DFT results

When Pb$_{4}$SrTe$_{5}$ [Immm] is calculated with hybrid DFT (HSE06), the calculated band-gap energy is 1.6 eV. We ran DFT (r2SCAN) on Cd$_{2}$SSe [P3m1] and found that its calculated band-gap energy is 1.2 eV. When GeOsSe [Pmn2$_{1}$] is calculated with DD-RSH-CAM with spin-orbit coupling, the calculated band-gap energy is 0.9 eV. When O$_{12}$Sc$_{4}$Zr$_{3}$ [P$\bar{1}$] is calculated with hybrid DFT (HSE06), the calculated band-gap energy is 5.8 eV. We ran DFT (r2SCAN) on CuV$_{3}$Zn [P4/nmm] and found that its calculated band-gap energy is 0.0 eV. When As$_{2}$Ca$_{3}$O$_{6}$ [P2$_{1}$/c] is calculated with G0W0 with spin-orbit coupling, the calculated band-gap energy is 5.7 eV. When Ca2AgNi2V3O12 [I41/acd] is calculated with r²SCAN+U, the calculated band-gap energy is 2.3 eV. We ran hybrid DFT (HSE06) on BaCeAs2 [R-3m] and found that its calculated band-gap energy is 0.9 eV. When HgO$_{2}$Sr [R$\bar{3}$m] is calculated with DD-RSH-CAM with spin-orbit coupling, the calculated band-gap energy is 5.5 eV. We ran DFT (r2SCAN) on cubic dysprosium lead carbide Dy3PbC [Pm-3m] (remark: 4f levels left out) and found that its calculated band-gap energy is 0.0 eV. When Ag$_{2}$Bi$_{2}$O$_{7}$W [Cc] is calculated with hybrid DFT (HSE06), the calculated band-gap energy is 2.6 eV. When BBe$_{4}$Co [R3m] is calculated with DFT (r2SCAN), the calculated band-gap energy is 0.2 eV. When BrGa$_{3}$Ge$_{3}$Na$_{4}$O$_{12}$ [P$\bar{4}$3n] is calculated with hybrid DFT (HSE06), the calculated band-gap energy is 4.9 eV. We ran r²SCAN0 on HfK$_{2}$O$_{3}$ [Cmcm] and found that its calculated band-gap energy is 6.2 eV. When SrC3Br [P-3m1] is calculated with DFT (r2SCAN), the calculated band-gap energy is 0.0 eV. We ran hybrid DFT (HSE06) on AlLiS$_{4}$Zn$_{2}$ [I$\bar{4}$] and found that its calculated band-gap energy is 4.0 eV. When ZrTaC2 [R-3m] is calculated with DFT (PBEsol), the calculated band-gap energy is 0.0 eV. When BaIn$_{2}$La$_{2}$O$_{7}$ [P4$_{2}$/mnm] is calculated with hybrid DFT (HSE06), the calculated band-gap energy is 4.1 eV. We ran DFT (r2SCAN) on AgBMg [P$\bar{3}$m1] and found that its calculated band-gap energy is 0.0 eV. When monoclinic LiO$_{3}$V is calculated with DD-r²SCANH, the calculated band-gap energy is 5.8 eV. In experiments on it, the band gap is 3.1 eV (powder, 295 K, diffuse reflectance). When OF [C2/c] is calculated with hybrid DFT (HSE06), the calculated band-gap energy is 4.5 eV. We ran hybrid DFT (HSE06) on CsSbSe$_{3}$Te [P$\bar{1}$] and found that its calculated band-gap energy is 1.5 eV. When CrGeO$_{3}$ [P$\bar{3}$1m] is calculated with hybrid DFT (HSE06), the calculated band-gap energy is 4.7 eV. We ran DD-r²SCANH with spin-orbit coupling on PtSe$_{2}$ [R$\bar{3}$m] and found that its calculated band-gap energy is 1.2 eV. Experimentally, PtSe2 (1T, P-3m1) has a band gap of 0.62 eV (film, bilayer, scanning tunneling spectroscopy). When BeC$_{2}$Hf$_{2}$ [R3m] is calculated with DFT (r2SCAN), the calculated band-gap energy is 0.0 eV. We ran DD-r²SCANH on Li$_{2}$O [Pn$\bar{3}$m] and found that its calculated band-gap energy is 6.1 eV. Experiment gives Li2O (Fm-3m) an optical gap of 6.6 eV (optical absorption). When Bi$_{6}$O$_{12}$Pb [P$\bar{1}$] is calculated with hybrid DFT (HSE06), the calculated band-gap energy is 1.9 eV. When C40 NbSi$_{2}$ [P6$_{2}$22] is calculated with DFT (PBEsol), the calculated band-gap energy is 0.0 eV. Experimentally, it has a band gap of 0 eV (a metal, no gap). We ran hybrid DFT (HSE06) on GeHfO$_{6}$Sr$_{2}$ [I4/m] and found that its calculated band-gap energy is 6.4 eV. When AgGa$_{2}$NaTe$_{4}$ [I$\bar{4}$2m] is calculated with hybrid DFT (HSE06), the calculated band-gap energy is 0.9 eV. When TeSe2 [P2/c] is calculated with hybrid DFT (HSE06), the calculated band-gap energy is 1.4 eV. When AgAsCuP$_{3}$ [P2$_{1}$/c] is calculated with hybrid DFT (HSE06), the calculated band-gap energy is 1.0 eV.